Simulation summary

When Cr substituting for Mg (Cr_{Mg}) (site 1 of 2) in β-MoMgO4 (C2/m) (1 in every 4 substituted) is calculated with r2SCAN0 (remark: doubtful), the calculated largest energy gap near the Fermi level is 2.946 eV. In experiments on MoMgO4 (C2/m), the optical gap is 4.97 eV (the energy at which the edge's Urbach tails converge, from 100 to 500 K, by optical absorption, on a single crystal).

We ran r2SCAN+SOC on Pb substituting for Ge (Pb_{Ge}) in Pd2LaGeSb (Cmme) (1 in every 6 substituted) and found that its density of states N(E) averaged over approximately EF ± 0.4 eV is 0.423 states/eV per atom.

We ran DFT-r2SCAN on a thin film exposing the (010) face of HgCdMgS3 (approximately 8 Å in thickness, {100}-oriented with respect to the parent tetragonal axes) and found that its EA is 4.21 eV.

We ran MS2 on the neutral Pd vacancy (V_{Pd}) in PtPdGe (P31m) (27-site supercell, all Δμ = 0 relative to the elemental phases) (remark: doubtful: it includes the strain energy of another functional's geometry) and found that its formation enthalpy is 1.25 eV.